HSE gives Ba3Hf2S7 (I4/mmm) (+2.4% shear strain between [110] and [001]) a calculated smallest direct gap of 1.749 eV, an energy relative to the unstrained cell of 1.269 meV/atom and a shear stress of 0.647 GPa.
r²SCAN gives MgCoO2 (P4/mmm) (remark: not the ground state) a calculated band gap of 0.0 eV.
SevenNet-l3i5 (machine-learned potential) predicts that Pb2STe (C2/m) has a volume of 31 Å³/atom.
SevenNet-l3i5 (machine-learned potential) predicts that Sn3CuAu2 (R-3c) has an elastic constant C44 of 18.93 GPa, a Poisson's ratio (Hill average) of 0.398, a longitudinal speed of sound in a polycrystal of 3.105 km/s, a transverse speed of sound in a polycrystal of 1.280 km/s and an elastic Debye temperature of 153.0 K.
Measurements on unstrained MoC (NaCl type, Fm-3m) find a band gap of 0 eV (a metal, no gap). HISS gives gamma-MoC (P-6m2) ([0001]–[11-20] shear strain: +1.8%) a calculated band gap of 0.0 eV.
GGA-PBEsol predicts that Li3PSe4 (I-42m) has a calculated band gap of 1.8 eV.
SevenNet-0 (machine-learned potential) gives Ti4Mn3Fe (I4/mmm) (uniaxial [001] strain of +1.6%, laterally clamped) an energy relative to the unstrained cell of 3.781 meV/atom and a uniaxial stress, positive in tension of 5.620 GPa.
r²SCAN predicts that La3SnC2 (I4/mmm) has a density of 6.222 g/cm³, a mean distance to the nearest neighbour of 2.543 Å, a lattice constant a of 5.317 Å, a lattice constant c of 10.56 Å and a mean distance from the C site to its 5 nearest neighbours of 2.605 Å.
MACE-MPA-0 (machine-learned potential) predicts that MgGeSbAs (P1) has a transverse speed of sound in a polycrystal of 1.478 km/s and an elastic Debye temperature of 162.3 K.
LDA predicts that UPtSb (P63/mmc) (remark: doubtful: this method may have relaxed the cell to another structure than the given one) has a density of states within about 0.2 eV of the Fermi level of 1.425 states/eV per atom.
TM predicts that ScGeNO2 (Imma) has a formation energy of -1.8 eV/atom.
GGA-PBEsol predicts that Y2C3 (I-43d) (+2.4% uniaxial strain parallel to [001]) has a volume of 14 Å³/atom.
r²SCAN gives Sc5GaN6 (P4/mmm) a volume of 11 Å³/atom.
rev-vdW-DF2 gives In6S4Se2Te3 (Cm) a formation energy of -0.4 eV/atom.
SevenNet-l3i5 (machine-learned potential) predicts that MnFe3Pd3Ni (Pmm2) (+2.4% biaxial strain in the (001) plane) has an energy relative to the unstrained cell of 13.46 meV/atom and a mean in-plane stress, positive in tension of 6.819 GPa.
SevenNet-0 (machine-learned potential) gives Y2RePt3Si4 (P-4m2) a formation energy of -1.0 eV/atom.
HSE gives MgSnAs2O8 (C2/m) a mean distance from the As site to its 4 nearest neighbours of 1.693 Å.
CAM-B3LYP gives CdHg2ZnTe4 (I-4) a calculated smallest direct gap of 2.943 eV.
MACE-MPA-0 (machine-learned potential) predicts that NiIn2O4 (Imma) has a volume of 13 Å³/atom.
vdW-DF-cx gives RbBrF2 (R-3m) a formation energy of -2.0 eV/atom.
PET-OMat-S (machine-learned potential) predicts that In5N3As2 (C2) has a bulk modulus of 81 GPa.
HSE predicts that Cd3Sn2Se3TeS (Cm) has a calculated smallest direct gap of 1.836 eV.
HSE predicts that NaLiGeTeO6 (R3) ((0001) biaxial strain, ε = -2%) has a volume of 11 Å³/atom.
r2SCAN+D3(BJ) predicts that TiSn2NbSe8 (P3m1) (in the unit cell of TiSn2NbS8) has a bulk modulus of 76 GPa.
r2SCAN+SOC predicts that Lu3Al7 (Cmmm) has a volume of 19 Å³/atom.
r²SCAN predicts that ordered Pt2AgIn0.5Ga0.5 (P4/mmm) ((001) biaxial strain, ε = -2%) has a strain normal to the (001) plane of 2.784 %.
HSE06+D3(BJ) predicts that Zr2S3Se (Fmm2) has a density of states within about 0.2 eV of the Fermi level of 0.141 states/eV per atom.
HSE predicts that WSbBi (C2/m) (remark: doubtful: it includes the strain energy of another functional's geometry) has a formation energy of 0.2 eV/atom.
HLE17 predicts that CoNiCuAl2 (P3m1) (pressure: 9 GPa) has a calculated band gap of 0.0 eV.
r²SCAN gives Nb2Ge3 (C2/m) a density of states within about 0.2 eV of the Fermi level of 0.299 states/eV per atom.
r²SCAN predicts that MnFeF6 (R-3) (remark: not the ground state) has a lowest optical phonon at the zone centre (negative if imaginary) of -403.1 cm⁻¹.
In the lab, unstrained TiRh (P4/mmm) shows a = 2.988, c = 3.35 Å (diffraction). In the lab, unstrained TiRh (phase not stated) shows a density of 8.31 g/cm³. r²SCAN gives tetragonal TiRh ((001) biaxial strain, ε = +1%) a lattice constant a of 2.970 Å, a lattice constant c of 3.366 Å, a density of 8.428 g/cm³, a mean distance to the nearest neighbour of 2.692 Å, a shortest distance from Ti to its first shell of neighbours of 2.692 Å and a longest distance from Ti to its first shell of neighbours of 2.970 Å.